Computed values

AlSe (R-3m) (on the lattice of AlTe) was studied in r2SCANh, where its theoretical lowest direct band-gap energy E_dir equals 1.511 eV.
Within WC, GaBP2 (No. 115) (uniaxial [001] strain of +0.5%) is found to have a theoretical lowest direct band-gap energy E_dir of 0.633 eV.
BaSbAsO6 (P312) was studied in DD-r2SCANH, where its theoretical lowest direct band-gap energy E_dir equals 6.788 eV.
MgAl2GeO6 (R3) was studied in DFT-HSE06, where its theoretical lowest direct band-gap energy E_dir equals 6.485 eV.
Within DD-RSH-CAM, AuSiAs (No. 160) (uniaxial [11-20] strain of -1.5%) is found to have a theoretical lowest direct band-gap energy E_dir of 1.901 eV.
HfSn2PtS8 (C2/m) (-3% biaxial strain in the (100) plane) was studied in BEEF-vdW, where its theoretical lowest direct band-gap energy E_dir equals 0.775 eV.
Ba3Bi4O9 (No. 155) was studied in vdW-DF-C09, where its theoretical lowest direct band-gap energy E_dir equals 1.331 eV.
In3Al2P4N (No. 44) was studied in DFT-PBEsol, where its theoretical lowest direct band-gap energy E_dir equals 0.678 eV.
Within DD-r2SCANH, NaSr2AgCl6 (No. 146) is found to have a theoretical lowest direct band-gap energy E_dir of 7.075 eV.
InGa4Sb5 (Imm2) was studied in LC-ωPBE, where its theoretical lowest direct band-gap energy E_dir equals 4.614 eV.
Within DD-RSH-CAM, TiSi3C4 (P3m1) (+1.6% uniaxial strain along [0001]) is found to have a theoretical lowest direct band-gap energy E_dir of 2.169 eV.
Within DFT-HSE06, CuTlI4 (I-4) is found to have a theoretical lowest direct band-gap energy E_dir of 1.276 eV.
TiMnCoSn (F-43m) (-1.5% biaxial strain in the (001) plane) was studied in DFT-HSE06, where its theoretical lowest direct band-gap energy E_dir equals 1.268 eV, its strain energy equals 7.992 meV/atom and its direction-averaged in-plane stress σ_ip (positive for tension) equals -6.437 GPa.
ScGa2AlN4 (No. 38) (+1.5% uniaxial deformation along [100], cell otherwise fixed) was studied in GW (G₀W₀@r2SCAN), where its theoretical lowest direct band-gap energy E_dir equals 3.990 eV.
K4Be4AsP3 (No. 44) was studied in MS2, where its theoretical lowest direct band-gap energy E_dir equals 1.355 eV.
Zn2VN3 (No. 36) (using the Zn2TaN3 cell parameters) was studied in SOGGA, where its theoretical lowest direct band-gap energy E_dir equals 1.365 eV. When Zn2VN3 (alloy, P63mc) is measured, the band gap is 2.15 eV (film, optical transmittance edge).
Cd4S2SeTe (No. 8) was studied in DFT-HSE06, where its theoretical lowest direct band-gap energy E_dir equals 1.418 eV.
Within rVV10, RaAl2Br6 (No. 146) (using the RaGa2Br6 cell parameters) is found to have a theoretical lowest direct band-gap energy E_dir of 3.407 eV.
YScV2O8 (No. 82) was studied in DD-r2SCANH, where its theoretical lowest direct band-gap energy E_dir equals 4.701 eV.
Ca6Ge2O (Fm-3m) was studied in TASK, where its theoretical lowest direct band-gap energy E_dir equals 1.125 eV.
Within DFT-HSE06, GeSi2 (No. 164) is found to have a theoretical lowest direct band-gap energy E_dir of 1.937 eV.
Within GW (G₀W₀@HSE06), La2NbAsO8 (I-4m2) is found to have a theoretical lowest direct band-gap energy E_dir of 7.174 eV.
ScRbO2 (No. 166) was studied in DD-PBE0, where its theoretical lowest direct band-gap energy E_dir equals 3.164 eV.
Within PBEsol0, HgB2C8N8 (No. 164) (under biaxial strain of -1.5% in the (0001) plane) is found to have a theoretical lowest direct band-gap energy E_dir of 7.123 eV.
Within DD-r2SCANH, fluorite CdF2 (Fm-3m) is found to have a theoretical lowest direct band-gap energy E_dir of 8.013 eV. As measured, it has a smallest direct gap of 8.4 eV.
CsPb2F5 (I4/mmm) (-0.8% uniaxial strain along [100]) was studied in DFT-HSE06, where its theoretical lowest direct band-gap energy E_dir equals 4.820 eV.
CaMgGe (F-43m) was studied in AM05, where its theoretical lowest direct band-gap energy E_dir equals 1.161 eV.
Within DFT-r2SCAN, SrMg2N2 (No. 164) (+1.5% uniaxial deformation along [1-100], cell otherwise fixed) is found to have a theoretical lowest direct band-gap energy E_dir of 2.329 eV.
Within DFT-HSE06, Ba2Sr2AsSbCl2 (P2/m) is found to have a theoretical lowest direct band-gap energy E_dir of 1.548 eV.
Within PBEsol+D3(BJ), HgZn3S4 (No. 8) (under 1 GPa pressure) is found to have a theoretical lowest direct band-gap energy E_dir of 1.250 eV.
SiSn (No. 186) was studied in GW (G₀W₀@PBE), where its theoretical lowest direct band-gap energy E_dir equals 0.592 eV.
α-quartz SiO2 (P3221) (+1% biaxial strain in the (0001) plane) was studied in DFT-HSE06, where its theoretical lowest direct band-gap energy E_dir equals 8.060 eV. In the lab, unstrained SiO2 (P42/mnm) shows an optical gap of 8.75 eV (single crystal, 290 K, optical absorption threshold).